First-principles data

Within r²SCAN+U, CuV<sub>2</sub>O<sub>6</sub> in Pm, No. 6 is found to have a mean atomic volume of 11.2 Å³ per atom.
Within r²SCAN, Mn4PtGa3 in P4/mmm is found to have a mean atomic volume of 14.4 Å³ per atom.
Within r²SCAN+U, NiF<sub>4</sub> in Cmce, No. 64 (NM calculation) is found to have a mean atomic volume of 11.0 Å³ per atom.
Be<sub>7</sub>B<sub>26</sub> in P1, No. 1 was studied in r²SCANh, where its mean atomic volume equals 7.4 Å³ per atom.
Within r²SCAN, FeRhPtCu in F-43m, No. 216 is found to have a mean atomic volume of 13.3 Å³ per atom.
W<sub>3</sub>MoO<sub>8</sub> in P1, No. 1 (NM calculation) was studied in r²SCAN, where its mean atomic volume equals 11.0 Å³ per atom.
Zr2Cu6P5 in I4/mmm was studied in r²SCAN, where its mean atomic volume equals 14.2 Å³ per atom.
LaPaOF<sub>5</sub> in Amm2, No. 38 was studied in r²SCAN, where its mean atomic volume equals 13.1 Å³ per atom.
Within r²SCAN+rVV10, Ta<sub>2</sub>TeS<sub>4</sub> in P-3m1, No. 164 is found to have a mean atomic volume of 21.8 Å³ per atom.
Within PBE, Be<sub>7</sub>SiN<sub>6</sub> in Pm, No. 6 is found to have a mean atomic volume of 7.3 Å³ per atom.
Within r²SCAN, K4NiSn4 in P42/n is found to have a mean atomic volume of 35.9 Å³ per atom.
Within r²SCAN, LuPdBe in P6<sub>3</sub>/mmc, No. 194 is found to have a mean atomic volume of 17.1 Å³ per atom.
Be<sub>4</sub>BN in I4<sub>1</sub>/amd, No. 141 was studied in r²SCAN, where its mean atomic volume equals 7.1 Å³ per atom.
Within r²SCAN, Mg<sub>2</sub>Be<sub>3</sub>Si in P6<sub>3</sub>/mmc, No. 194 is found to have a mean atomic volume of 12.7 Å³ per atom.
half-Heusler LiAlGe was studied in PBE, where its mean atomic volume equals 18.1 Å³ per atom. In experiments on it, the volume is 17.81 Å³/atom (293 K, diffraction).
Within r²SCAN+rVV10, CoRh<sub>2</sub>Se<sub>4</sub> in Fd-3m, No. 227 is found to have a mean atomic volume of 19.4 Å³ per atom.
LiCoVO4 in Imma was studied in r²SCAN+U+rVV10, where its mean atomic volume equals 9.9 Å³ per atom.
B<sub>14</sub>Se<sub>2</sub>S<sub>3</sub> in Cm, No. 8 was studied in r²SCAN+rVV10, where its mean atomic volume equals 12.1 Å³ per atom.
Gd<sub>4</sub>Mg<sub>3</sub>Ag<sub>9</sub> in Pm-3m, No. 221 was studied in PBE, where its mean atomic volume equals 21.9 Å³ per atom.
Within r²SCAN+U, CrZrF6 in I4/mmm is found to have a mean atomic volume of 17.4 Å³ per atom.
cubic InRu2Er in Fm-3m, No. 225 was studied in r²SCAN, where its mean atomic volume equals 17.5 Å³ per atom.
Within PBE, BaCu<sub>2</sub>SiSe<sub>4</sub> in Ama2, No. 40 is found to have a mean atomic volume of 25.2 Å³ per atom.
Within r²SCAN, La<sub>3</sub>Pt<sub>2</sub>Sn<sub>3</sub> in Cmcm, No. 63 is found to have a mean atomic volume of 26.4 Å³ per atom.
Within r²SCAN+D4, Au3I5 in I4/m is found to have a mean atomic volume of 35.4 Å³ per atom.
Within r²SCANh, Mg5SeS4 in I-4 is found to have a mean atomic volume of 23.3 Å³ per atom.
Within r²SCAN, Rb<sub>2</sub>MgI<sub>4</sub> in I4/mmm, No. 139 is found to have a mean atomic volume of 44.1 Å³ per atom.
Mo<sub>2</sub>P<sub>3</sub> in P-6m2, No. 187 was studied in r²SCAN, where its mean atomic volume equals 15.6 Å³ per atom.
Within r²SCAN, TlPF<sub>6</sub> in R-3, No. 148 is found to have a mean atomic volume of 14.4 Å³ per atom. In the lab, TlPF6 (Pa-3) shows a volume of 15.64 Å³/atom (diffraction).
MoCoB in Pnma, No. 62 was studied in r²SCAN+rVV10, where its mean atomic volume equals 10.0 Å³ per atom. In the lab, it shows a volume of 10.26 Å³/atom (diffraction).
Within PBE, La2GeHI in R3m is found to have a mean atomic volume of 27.2 Å³ per atom.
YZr<sub>3</sub>Co<sub>8</sub>In<sub>4</sub> in Pm-3m, No. 221 was studied in r²SCAN, where its mean atomic volume equals 16.0 Å³ per atom.
Within r²SCAN+rVV10, MgO<sub>2</sub> in Pa-3, No. 205 is found to have a mean atomic volume of 9.3 Å³ per atom.